Calculated properties

At the rVV10 level, hexagonal molybdenum ditelluride (remark: without LO-TO splitting) shows a highest optical phonon frequency at Γ of 273 1/cm. As measured, MoTe2 (P63/mmc) has a highest zone-centre phonon of 290 cm⁻¹ (micro-Raman).

According to MACE-MPA-0 (machine-learned potential), MgB2SiN4 (I-42m, no. 121) (remark: without LO-TO splitting) has a highest optical phonon frequency at Γ of 908 1/cm.